compound  symmetry  system  theory  remark  result  measured
V (vanadium)  Im-3m  -  vdW-DF2  -  total magnetic moment per atom 0.00 μB/atom  -
c-boron phosphide  -  -  r²SCANh  -  computed band gap 1.92 eV  band gap 2.0 eV (298 K)
Ca5(PO4)3F  P63/m  -  vdW-DF2  -  cell length a 9.572 Å; lattice parameter c 6.948 Å  a = 9.368, c = 6.884 Å (hexagonal)
scheelite SrWO4  I41/a  -  PBE0  -  ε<sub>s</sub> 8.8  static permittivity 7.9 (ceramic, microwave frequency)
tetragonal spinel lithium zinc niobate  -  -  BLYP  -  mean atomic volume 11.7 Å3/atom  volume 11.07 Å³/atom (293 K, diffraction)
pyrite-type silicon diarsenide  Pa-3  -  B3LYP  -  computed band gap 0.00 eV  -
CaZn<sub>2</sub>  Imma  -  LAK  -  mean atomic volume 21.6 Å3/atom  -
Th3P4-type La<sub>3</sub>S<sub>4</sub>  -  -  vdW-DF2  -  cell length a 9.003 Å  a = 8.748 Å (Th3P4 type)
VCo<sub>3</sub>  P6<sub>3</sub>/mmc  -  LAK  in its own antiferromagnetic order  total magnetic moment per atom 0.00 μB/atom  -
AlTi4N3  P63/mmc  -  optB88-vdW  -  cell length a 2.991 Å; lattice parameter c 23.409 Å  a = 2.988 Å (hexagonal)
NaCl-type ytterbium monotelluride  -  -  r²SCAN  -  incompressibility 42 GPa  bulk modulus 46 GPa (powder, high-pressure X-ray diffraction)
cubic Cs<sub>2</sub>KMnF<sub>6</sub>  -  -  SCAN  -  cell length a 8.993 Å  a = 9.067 Å (single crystal, single-crystal X-ray diffraction)
double perovskite WCoBa2O6  -  -  revPBE+D3  -  cell length a 8.110 Å  a = 8.103 Å (diffraction)
BaLa<sub>2</sub>In<sub>2</sub>S<sub>7</sub>  Pbam  -  B3LYP  -  computed band gap 2.68 eV  -
CsCl-type cesium auride  -  -  revPBE+D3  -  ΔE<sub>f</sub> -0.13 eV per atom  -
cubic perovskite KMnF3  Pm-3m  -  B3LYP  -  computed minimum direct band gap 5.27 eV  -
HfRh  Pm-3m  -  PBE0  -  Rh spin moment 0.37 Bohr magnetons  -
AlB2-type TiB2  P6/mmm  -  revPBE+D3  -  incompressibility 275 GPa  bulk modulus 244 GPa
antifluorite sodium sulphide  -  -  rev-vdW-DF2  -  cell length a 6.525 Å  a = 6.53 Å (fluorite, X-ray diffraction)
cubic Laves phase NbCo<sub>2</sub>  -  -  HSE06  -  ΔE<sub>f</sub> 0.02 eV per atom  formation enthalpy -13.7 kcal/mol, or -0.198 eV/atom (298 K)
fluorite-type strontium chloride  Fm-3m  on the r2SCAN+rVV10 structure  r²SCAN+rVV10 with independent particles and G0W0's gap  -  optical dielectric constant 2.64  electronic permittivity 2.7 (fluorite, 80 K)
Ag<sub>5</sub>IO<sub>6</sub> (silver orthoperiodate)  R-3c  -  r²SCAN+rVV10, corrected for spin-orbit coupling  -  ΔE<sub>f</sub> -0.30 eV per atom  -
MnP-type platinum monogermanide  Pnma  -  PBE+D3  -  mean atomic volume 16.3 Å3/atom  volume 16.14 Å³/atom (diffraction)
C14 ScMn2  P63/mmc  -  SCAN  -  ΔE<sub>f</sub> -0.13 eV per atom  -